Computed values

CuGaGeS<sub>4</sub> (I-4, tetragonal) was studied in r2SCAN meta-GGA, where its ion-clamped dielectric constant (r²SCAN) equals 6.73.
Within r2SCAN, of the electrons alone, at long wavelengths, sodium tin phosphide (NaSnP) (P6<sub>3</sub>mc, hexagonal) is found to have a birefringence δ of 0.606 and an index of refraction of 2.999.
Within phonons alone in PBEsol, at 300 K, ordered Hf<sub>0.5</sub>Zr<sub>0.5</sub> (P-6m2, hexagonal) is found to have an electron λ<sub>mfp</sub>(300 K) of 5.0 nm.
Na2LiAlF6 (I41/acd) was studied in r2SCAN+rVV10, where its average volume per atom equals 11.5 Å^3/atom. Experiment gives Na2LiAlF6 (P21/c) a volume of 10.65 Å³/atom (diffraction).